PBEsol+DMFT at 600 K predicts that Cs2RuO4 (space group Pnma) has a relative DMFT spectral weight of the magnetic ions at the poorer gap edge (taken as 0 for no gap or a gap set by a wide band) of 0.00 %.

DFT-HSE06 predicts that O7 V2 Zr1 (space group Pa-3) has a calculated smallest direct band-gap energy Eg,dir of 4.18 eV, a ρ_calc of 2.88 g/cc and an E_hull (compound itself excluded from the hull) of -75 meV/atom. When it is measured, the optical gap is 2.05 eV (ceramic, 298 K, UV-vis absorption) and the density is 3.0223 g/cm³ (cubic, ceramic, 300 K, XRD Rietveld refinement).

r2SCAN+DMFT at 600 K, paramagnetic predicts that Hf1 N6 Ta3 (space group P2_1/m) has an effective mass enhancement from dynamical mean-field theory of 1.04, a DMFT-calculated electronic heat capacity coefficient per f.u. of 5.0 mJ/(mol K²), a DMFT local moment μ_loc (instantaneous) of 1.437 μB, a long-time local moment from DMFT of 0.07 μB and a gap in the paramagnetic DMFT spectral function of 0.0 eV.

DFT-r2SCAN predicts that Rb2NaScF6 (space group Fm-3m) has a bulk modulus K of 46 GPa.

a fit to the RPA's screening (on r2SCAN's bands) gives chalcopyrite BeSnAs2 (space group I-42d) an inverse screening length μ of 1.20 Å⁻¹.

r2SCAN+rVV10 predicts that hexagonal Al4SiC4 has an average volume per atom of 11.2 Å3/atom. When Al4SiC4 (P63mc) is measured, the volume is 11.20 Å³/atom (298 K, diffraction).

rev-vdW-DF2 predicts that SiSe (space group Cmc21) has a calculated energy gap of 0.70 eV.

DFT-r2SCAN gives Zr2Fe3Al (space group P63/mmc) a G of 81 GPa and a Young's modulus of 201 GPa.

r2SCAN+U predicts that Hf1 O6 V2 (space group C2/m) has a ΔEf of -2.89 eV atom⁻¹.

DFT-HSE06 predicts that Ag4 As4 Ba3 (space group Immm) has a calculated energy gap of 0.00 eV.

diffusion Monte Carlo on cohesion (with LDA's fixed nodes, against r2SCAN) predicts that ScAl2F9 (space group P-3m1) has a DMC correction to the cohesive energy of 0.00 eV atom⁻¹.

r2SCAN+rVV10 gives matlockite-type GdOCl an average volume per atom of 17.2 Å3/atom.